Simulation summary

[LDA] monoclinic Ni2GeSi (space group P21, no. 4): heat of formation = -0.35 eV per atom
[SevenNet-0 (machine-learned potential)] orthorhombic Ni2Si: heat of formation = -0.56 eV per atom [experimental value: formation enthalpy -132 kJ/mol (anti-PbCl2 type, low-temperature form, 298 K)]
[PBEsol] γ-Ca3P2O8: heat of formation = -2.97 eV per atom [experimental value: Ca3P2O8 (phase not stated): formation enthalpy -3.281 eV/atom (298 K)]
[PBEsol] orthorhombic Ti3Nb2C2N3 (space group Imm2, no. 44): heat of formation = -1.33 eV per atom
[MACE-MPA-0+D3(BJ) (machine-learned potential)] cubic Ca2OsH6 (space group Fm-3m, no. 225): heat of formation = -0.71 eV per atom
[r2SCAN+rVV10] rhombohedral GeSb2Se4 (space group R3m, no. 160), isolated sheet, thickness 1 layer (remark: doubtful: it includes the strain energy of another functional's geometry): heat of formation = -0.19 eV per atom
[r2SCAN] trigonal CaMn2PAs (space group P3m1, no. 156) (remark: doubtful: it includes the strain energy of another functional's geometry): heat of formation = -0.61 eV per atom
[PET-MAD-S 1.6 (machine-learned potential)] monoclinic Ge2BiSbSe5 (space group Cm, no. 8): heat of formation = -0.23 eV per atom
[MACE-MPA-0+D3(BJ) (machine-learned potential)] monoclinic Bi2Sb2S3TeSe2 (space group Pm, no. 6): heat of formation = -0.37 eV per atom
[PBE] orthorhombic TiW (space group Cmmm, no. 65) (remark: doubtful: it includes the strain energy of another functional's geometry): heat of formation = 0.00 eV per atom
[PET-MAD-S 1.6 (machine-learned potential)] orthorhombic InAl3P2Sb2 (space group Pmm2, no. 25): heat of formation = -0.37 eV per atom
[PET-OMat-S (machine-learned potential)] triclinic MgZn3Ge2Si2N8 (space group P1, no. 1): heat of formation = -0.64 eV per atom
[PBEsol] C14 Mg2Y: heat of formation = -0.08 eV per atom [experimental value: formation enthalpy -42.61 kJ/mol, or -0.1472 eV/atom (calorimetry)]
[PET-MAD-S 1.6 (machine-learned potential)] hexagonal TaSi2: heat of formation = -0.46 eV per atom [experimental value: formation enthalpy -28 kcal/mol, or -0.405 eV/atom (298 K)]
[r2SCAN+D3(BJ)] orthorhombic InAl2N3 (space group Cmc21, no. 36): heat of formation = -1.16 eV per atom
[PBE] trigonal TaMoN2 (space group P3m1, no. 156) (remark: doubtful: it includes the strain energy of another functional's geometry): heat of formation = -0.63 eV per atom
[PBE] orthorhombic Mo2C (space group Pbcn, no. 60): heat of formation = -0.19 eV per atom [experimental value: formation enthalpy -52.3 kJ/mol, or -0.181 eV/atom (orthorhombic, 298 K)]
[PBE] tetragonal GaPSe4 (space group I-4, no. 82): heat of formation = -0.29 eV per atom
[SevenNet-l3i5+D3(BJ) (machine-learned potential)] t-ZrO2: heat of formation = -3.38 eV per atom [experimental value: ZrO2 (phase not stated): formation enthalpy -1080 kJ/mol (298 K)]
[PBE] tetragonal LaSnPb2 (space group P4/mmm, no. 123): heat of formation = -0.49 eV per atom
[PBE] D023 ZrAl3 (space group I4/mmm, no. 139) (remark: doubtful: it includes the strain energy of another functional's geometry): heat of formation = -0.49 eV per atom [experimental value: formation enthalpy -206.4 kJ/mol (D023 tetragonal (tI16), 298 K, solution calorimetry in liquid Al)]
[rev-vdW-DF2] rhombohedral ZnSnAsSb (space group R3m, no. 160) (remark: doubtful: it includes the strain energy of another functional's geometry): heat of formation = -0.04 eV per atom
[PW91] La2Ti2O7 pyrochlore: heat of formation = -3.40 eV per atom
[LDA] Sn6Ge8Si5C (space group Pm): heat of formation = 0.22 eV per atom